{"compound": "In4GaAs5", "space_group": "Cm, no. 8", "method": "rev-vdW-DF2", "remark": "doubtful: it includes the strain energy of another functional's geometry", "E_form [eV/atom]": -0.2}
{"compound": "altaite (lead telluride)", "system": "+3.6% [111] uniaxial strain, lateral dimensions fixed", "method": "GGA-PBEsol", "remark": "doubtful", "mean electronic dielectric constant ε∞": 28.61, "isotropically averaged refractive index n(λ → ∞)": 5.349, "experiment": "unstrained PbTe (Fm-3m): electronic permittivity = 33 (300 K), refractive index = 5.5 (infrared)"}
{"compound": "KNa4CuO2Se", "space_group": "P4/mmm", "system": "+1.5% uniaxial strain along [001]", "method": "HSE", "calculated lowest direct band-gap energy E_dir [eV]": 2.844}
{"compound": "Hf3As4", "space_group": "I-43d, no. 220", "method": "LDA", "average DOS within approximately ±0.4 eV of the Fermi level [states/eV per atom]": 0.222}
{"compound": "PtBaSe6", "space_group": "P-1, no. 2", "method": "evGW@r2SCAN", "calculated lowest direct band-gap energy E_dir [eV]": 2.418}
{"compound": "lead tetrafluoride", "space_group": "I4/mmm, no. 139", "system": "ε_biax = +1.5% in the (001) plane, all other strains zero", "method": "rev-vdW-DF2", "energy relative to the unstrained structure [meV/atom]": 4.169, "average in-plane stress (tensile positive) [GPa]": 2.973}
{"compound": "CaBa2SeO6", "space_group": "Fm-3m, no. 225", "method": "r²SCAN", "G_VRH [GPa]": 75.50, "Young's modulus (Voigt–Reuss–Hill average) [GPa]": 188.5, "elastic tensor component C11 [GPa]": 233.7, "elastic tensor component C12 [GPa]": 70.48, "elastic tensor component C44 [GPa]": 71.69}
{"compound": "Zn2Cd2CaTe5", "space_group": "R3m, no. 160", "system": "+0.75% uniaxial strain parallel to [0001]", "method": "RS-DDH", "calculated lowest direct band-gap energy E_dir [eV]": 1.597}
{"compound": "AgAsO3", "space_group": "C2/m", "method": "r²SCAN", "cell volume per atom [A^3/atom]": 12, "experiment": "AgAsO3 (Pca21): volume = 13.57 Å³/atom (diffraction)"}
{"compound": "Al5GaN6", "space_group": "P31m, no. 157", "method": "PET-OMAD-S (machine-learned potential)", "cell volume per atom [A^3/atom]": 11}
{"compound": "HgMg3O4", "space_group": "P-4m2", "method": "MACE-MPA-0 (machine-learned potential)", "elastic tensor component C44 [GPa]": 51.56, "Voigt-Reuss-Hill Poisson ratio ν_VRH": 0.345, "longitudinal wave velocity of the polycrystalline aggregate [km/s]": 5.325, "isotropic aggregate VS [km/s]": 2.592, "Debye temperature from elastic constants [K]": 363.9}
{"compound": "HfMnAu4", "space_group": "P4/mmm", "system": "at 16 GPa", "method": "HSE", "remark": "without LO-TO splitting", "highest Γ-point phonon frequency [1/cm]": 214}